Computed values

crystal & space group & system & measured & theory & remark & result \\
\hline
Be₂Al₂S₅ & C2, #5 & - & - & r2SCAN & - & electronic contribution to the dielectric constant 4.77; lowest optical phonon frequency ω_opt(Γ) 157 cm⁻¹; top of the phonon spectrum at Γ with the LO–TO correction applied 628 cm⁻¹; average frequency of the IR-active modes 366 cm⁻¹ \\
RbCrCl3 & C2/m & - & - & r2SCAN+rVV10 & - & formation energy per atom -1.83 eV atom⁻¹ \\
ZnCl2 & I-42d & temperature: 300 & - & Boltzmann equation in PET-MAD, on a structure that the potential relaxed and DFT didn't & - & directionally averaged lattice contribution to the thermal conductivity at 300 K (MLFF + BTE) 0.86 W/(m K); κL along the highest-κL direction (BTE, MLIP, 300 K) 1.08 W/(m K); Boltzmann-transport lattice thermal conductivity κl along the poorest-conducting direction at 300 K from a machine-learned force field 0.75 W/(m K); max-to-min anisotropy ratio of the phonon thermal conductivity at 300 K from BTE calculations with a machine-learned force field 1.45; Tr(κL)/3 of the isotope-pure crystal at 300 K from the phonon Boltzmann equation with an ML interatomic potential 0.86 W/(m K); mean ratio of phonon linewidth to phonon frequency at 300 K from the Boltzmann equation with MLIP force constants 3.7 % \\
NaRhO₂ & R-3m, #166 & temperature: 300 & - & Boltzmann equation in PET-MAD, on a structure that the potential relaxed and DFT didn't & - & directionally averaged lattice contribution to the thermal conductivity at 300 K (MLFF + BTE) 37.53 W/(m K); κL along the highest-κL direction (BTE, MLIP, 300 K) 51.12 W/(m K); Boltzmann-transport lattice thermal conductivity κl along the poorest-conducting direction at 300 K from a machine-learned force field 10.34 W/(m K); max-to-min anisotropy ratio of the phonon thermal conductivity at 300 K from BTE calculations with a machine-learned force field 4.94; Tr(κL)/3 of the isotope-pure crystal at 300 K from the phonon Boltzmann equation with an ML interatomic potential 37.55 W/(m K); mean ratio of phonon linewidth to phonon frequency at 300 K from the Boltzmann equation with MLIP force constants 1.2 % \\
Li₂AgSn & F-43m, #216 & - & volume 17.58 Å³/atom (diffraction) & r2SCAN & - & average volume per atom 17.5 Å3/atom \\
Li₂MgH₄ & I4/mmm, #139 & - & - & r2SCAN+rVV10 & - & ρ_calc 1.07 g/cm³; signed distance to the hull of all other phases (positive above) 36 meV atom⁻¹; cohesive energy per atom 2.41 eV atom⁻¹ \\
Ra2Pt2I & P63/mmc & - & - & r2SCAN+rVV10 & the magnetic order is undecided & max. atomic moment 0.10 Bohr magnetons; volume magnetization μ0M 0.01 T; absolute value of the spin polarization at EF 28 %; energy change from FM to the most stable non-FM ordering 1 meV per magnetic atom \\
Na2ThF6 & P321 & - & - & r2SCAN, of the electrons alone & - & Δn 0.047; n 1.519 \\
tetragonal silver gallium sulfide & - & - & electronic permittivity 5.7 (chalcopyrite) & r2SCAN+rVV10 with independent particles and HSE06's gap & - & electronic contribution to the relative permittivity at the independent-particle level 5.95; polarization anisotropy of the absorption onset 0.28 eV; photovoltaic efficiency limit for an absorber thickness of 500 nm 13.5 %; optical absorption coefficient α at 589 nm 0.00 per μm \\
VH₂BO₅ & Cc, #9 & - & - & r2SCAN & - & magnetic moment 0.00 Bohr magnetons per atom \\
TlAgTe & Pnma & - & - & DD-r2SCANH with spin-orbit coupling & - & calculated band-gap energy 0.90 eV \\
Zr₂CoCuSn₂ & P3m1, #156 & - & - & r2SCAN & - & negative of the ratio of the real to the imaginary part of the permittivity at 633 nm 0.00; R(633 nm) 50 %; visible light transmittance of a 10 nm thick film 20 % \\
K₂NbO₃(OH) & Cm, #8 & - & - & r2SCAN, of the electrons alone, at long wavelengths & - & n 1.906; Δn 0.222 \\
Nd₂CBr₂ & P-3m1, #164 & - & - & r2SCAN+rVV10 & - & ρ_calc 5.80 g/cm³; signed distance to the hull of all other phases (positive above) 75 meV atom⁻¹ \\
ZnBeTe2 & I-42d & - & - & HSE06 & - & calculated band-gap energy 2.77 eV \\
SrBiO2Cl & Cmcm & - & - & r2SCAN & - & ρ_calc 6.03 g/cm³; signed distance to the hull of all other phases (positive above) -52 meV atom⁻¹; cohesive energy per atom 4.44 eV atom⁻¹ \\
cesium iron pyrophosphate & P2₁/c, #14 & - & - & r2SCAN+U & - & ρ_calc 3.83 g/cm³; signed distance to the hull of all other phases (positive above) -36 meV atom⁻¹ \\
PrPdIn₅ & P4/mmm, #123 & - & - & PBEsol, at 300 K with vibrations & - & V(300 K) from PBEsol including phonons 23.91 Å3/atom \\
LiMnAs & P4/nmm & - & - & r2SCAN+rVV10 & - & CBM effective mass 2.02 m_e \\
Li2MgPt2Al3 & P-4m2 & - & - & r2SCAN & - & average volume per atom 14.4 Å3/atom \\
Cs₃K₂AuSb₂ & P6₃/mmc, #194 & - & - & r2SCAN+rVV10 & - & calculated band-gap energy 0.77 eV \\
AuNbO₂Br₄ & P4₂/mmc, #131 & - & - & r2SCAN+rVV10 & - & ρ_calc 3.90 g/cm³; cohesive energy per atom 3.70 eV atom⁻¹; density of states at the Fermi level 0.407 per eV per atom \\
ZrW2B4 & Immm & - & - & PBEsol & - & K0 313 GPa \\
SrCaZnBiAs & Pnma, #62 & - & - & HSE06 & - & calculated band-gap energy 0.00 eV \\
Ra₂LaI₄Br₃ & P2₁, #4 & - & - & r2SCAN+rVV10 & - & formation energy per atom -2.08 eV atom⁻¹ \\
CuZnSe2 & I-42d & - & - & isotropic Eliashberg theory in PBEsol & - & isotropic Migdal–Eliashberg critical temperature 0.3 K \\
Ba₄Zn(PO₄)₃ & P-3m1, #164 & - & - & r2SCAN & - & formation energy per atom -2.92 eV atom⁻¹ \\
indium monotelluride & Fm-3m, #225 & - & - & r2SCAN & - & r2SCAN resistivity of a square wire of width 8 nm at 300 K 35.2 μΩ·cm \\
CsNiTlAs₂ & Cmcm, #63 & - & - & r2SCAN+rVV10 & - & average volume per atom 28.0 Å3/atom \\
copper(I) vanadate & Pmn2₁, #31 & - & - & r2SCAN & - & formation energy per atom -1.37 eV atom⁻¹ \\
Bi(CO₃)F & Fdd2, #43 & - & - & HSE06 & - & electronic contribution to the dielectric constant 2.24; lowest optical phonon frequency ω_opt(Γ) -40 cm⁻¹; top of the phonon spectrum at Γ with the LO–TO correction applied 1583 cm⁻¹ \\
Ba2ZnGaH9 & R3 & - & - & PBE & - & ρ_calc 3.94 g/cm³; signed distance to the hull of all other phases (positive above) 16 meV atom⁻¹; cohesive energy per atom 2.41 eV atom⁻¹ \\